Computed values

calcite-type InBO3
functional: r²SCAN+rVV10
bulk modulus B: 179 GPa
experimental value: bulk modulus 158 GPa (synchrotron powder XRD in a diamond anvil cell at room temperature)

wurtzite GaP (space group P63mc, No. 186)
functional: MACE-MPA-0 (machine-learned potential)
softest optical mode frequency at q = 0 (negative if unstable): 83.63 cm⁻¹

Cu2CN2 (space group I4/mmm, No. 139)
functional: WC
volume: 12 A^3/atom

TaW3 (space group Ama2, No. 40)
functional: EAM (force field)
volume: 17 A^3/atom